We ran DFT (PBEsol) on the ordered In$_{0.25}$Al$_{0.75}$As (0 1 0) surface in Cm (8.2-Å-thick slab) and found that its ionization potential is 5.4 eV.

We ran hybrid DFT (HSE06) on a sheet of In2TeSe (remark: doubtful) and found that its ionization potential is 5.7 eV.

When the (11-20) surface of SnSi2 in P3m1 (4.1 Å film, hydrogen-capped) is calculated with DFT (PBEsol), the ionization potential is 5.0 eV.

When the zinc-blende Si$_{0.5}$Ge$_{0.5}$ (1 1 0) surface in F$\bar{4}$3m (H-passivated thin film, t = 17.7 Å) is calculated with HSE06@PBE, the ionization potential is 4.8 eV.

We ran LDA+U on the tetragonal scheelite BiVO$_{4}$ (0 0 1) surface (11.6-Å-thick slab) and found that its ionization potential is 7.2 eV.

When the (0001) surface of lonsdaleite (C) in P63/mmc (10.4 Å film, hydrogen-capped) is calculated with DFT (PBE), the ionization potential is 3.3 eV.

When the θ-Al$_{2}$O$_{3}$ (0 0 1) surface (16.5-Å-thick slab) is calculated with PBEsol+D3, the ionization potential is 6.7 eV.

We ran DFT (PBEsol) on the GePbCSn (11$\bar{2}$0) surface in P3m1 (4.0-Å-thick slab) and found that its ionization potential is 4.5 eV.

We ran r²SCAN+D4 on the MgS$_{2}$ (11$\bar{2}$0) surface in R$\bar{3}$m (4.0-Å-thick slab) and found that its ionization potential is 5.9 eV.

We ran DFT (LDA) on a two-dimensional crystal of 1T-Sc$_{2}$CCl$_{2}$ (1 layer thick) and found that its ionization potential is 6.0 eV.

When a two-dimensional crystal of rhombohedral SbI$_{3}$ (2L) is calculated with PBEsol+D3, the ionization potential is 6.1 eV.

We ran DFT (PBE) on the ordered Ge$_{0.5}$SiSn$_{0.5}$C (1 0 0) surface in I$\bar{4}$m2 (3.5-Å-thick slab) and found that its ionization potential is 3.8 eV.

We ran AM05 on the (100) surface of TiSnO4 in I-4m2 (3.9 Å film) and found that its ionization potential is 7.6 eV.

We ran PW91 on the (010) surface of Pb5S3Se2 in Immm (12.2 Å film) and found that its ionization potential is 4.5 eV.

When the (110) surface of chalcopyrite CdSnAs2 in I-42d (4.3 Å film) is calculated with DFT (PBE), the ionization potential is 5.2 eV.

We ran PBE+D3(BJ) on a two-dimensional crystal of rhombohedral Sb$_{2}$Se$_{3}$ (2L) and found that its ionization potential is 5.1 eV. As measured, Sb2Se3 (orthorhombic, Pbnm setting, Pnma) has an ionisation energy of 5.13 eV ((100) face, XPS valence band edge and secondary electron cut-off).

We ran optB88-vdW on a two-dimensional crystal of WS$_{2}$ in P6$_{3}$/mmc (2L) and found that its ionization potential is 5.5 eV. Experimentally, WS2 (R3m) has an ionisation energy of 5.74 eV (film, 1 layer).

We ran DFT (r2SCAN) on a two-dimensional crystal of SnS$_{2}$ and found that its ionization potential is 7.1 eV.

When a two-dimensional crystal of ordered W$_{0.5}$Mo$_{0.5}$Te$_{2}$ in Cm (4L) is calculated with r²SCAN+rVV10 (remark: doubtful), the ionization potential is 5.0 eV.

When the (11-20) surface of Si2CGe in P3m1 (6.8 Å film) is calculated with DFT (LDA), the ionization potential is 4.7 eV.

When the ZrO$_{2}$ (0 1 0) surface in Pnma (5.1-Å-thick slab) is calculated with PBE0@PBE, the ionization potential is 7.3 eV.

We ran PBE+rVV10L on a (001)-cut slab of Mg$_{2}$ZnO$_{3}$ (t$_{film}$ ≈ 9 Å, surface ∥ parent {110}_cubic, outermost Mg → Ca) and found that its ionization potential is 3.0 eV.

We ran DFT (r2SCAN) on the ordered Sc$_{0.5}$In$_{0.5}$N (11$\bar{2}$0) surface in R$\bar{3}$m (8.2-Å-thick slab) and found that its ionization potential is 4.0 eV.

We ran hybrid DFT (HSE06) on a sheet of Mn2AsPS6 (remark: doubtful) and found that its ionization potential is 4.9 eV.

We ran DFT (LDA) on the ordered AlP$_{0.5}$As$_{0.5}$ (11$\bar{2}$0) surface in R3m (5.9-Å-thick slab) and found that its ionization potential is 5.5 eV.

We ran DFT (PBE) on a two-dimensional crystal of GeSb$_{2}$STe$_{3}$ (remark: doubtful) and found that its ionization potential is 4.9 eV.

When the ordered Mg$_{0.5}$Zn$_{0.5}$O (11$\bar{2}$0) surface in P3m1 (8.2-Å-thick slab) is calculated with DFT (PBE), the ionization potential is 5.5 eV.

When the 4H-SiC (10$\bar{1}$0) surface (H-passivated thin film, t = 8.0 Å) is calculated with PBE0@PBE, the ionization potential is 6.0 eV.

We ran DFT (r2SCAN) on the ordered Ge$_{0.75}$Sn$_{0.25}$ (0 1 0) surface in P2$_{1}$/m (H-passivated thin film, t = 8.2 Å) and found that its ionization potential is 4.8 eV.

We ran HSEsol on a neutral Zn vacancy in a sheet of ZnIn2S4 (28-atom cell) (remark: doubtful) and found that its ionization potential is 7.4 eV.

When a sheet of BiSbSe3 in R3m (2 layers) is calculated with hybrid DFT (HSE06) (remark: doubtful), the ionization potential is 5.6 eV.

We ran vdW-DF-cx on a sheet of Hf4S5Se3 in Cm (1 layer) and found that its ionization potential is 6.1 eV.